Calculated properties

* Rb3SbO4 (space group Imm2): DFT-HSE06 calculated smallest direct gap 4.009 eV, hole effective mass (harmonic mean over directions) 3.823 m0
* Ba2Sc2O5 (space group Pbam), external pressure of 6 GPa: RS-DDH calculated smallest direct gap 4.938 eV, median of the energy distribution of optical transitions 10.68 eV
* InGa3Al3Sb7 (space group R3m): vdW-DF-cx (remark: doubtful: the gap is so narrow that the bands may be crossed or inverted) calculated smallest direct gap 0.047 eV
* barium titanium selenide (space group P3m1): GW (G0W0@PBEsol) calculated smallest direct gap 1.359 eV [expt.: BaTiSe3 (P31c): band gap = 0.2 eV (lowest absorption edge in polarised infrared transmission)]